Simulation summary

Mo3S4SeTe (space group Cm, #8), at 6 GPa by HISS → calculated Eg (direct) 1.865 eV
RbIF6 (space group R-3, #148) by HSE06 → calculated Eg (direct) 5.063 eV
Ga2Al3N5 (space group Imm2, #44), at 10 GPa by HSE06 → calculated Eg (direct) 4.666 eV; vs lab value: Al0.6Ga0.4N (alloy, wurtzite, P63mc): band gap 4.72 eV (film, 295 K, optical transmission)
CuHg2GaSe4 (space group I-4), +2.25% shear strain between [110] and [001] by PBEsol (remark: without LO-TO splitting) → highest optical phonon frequency at Γ 239 cm^-1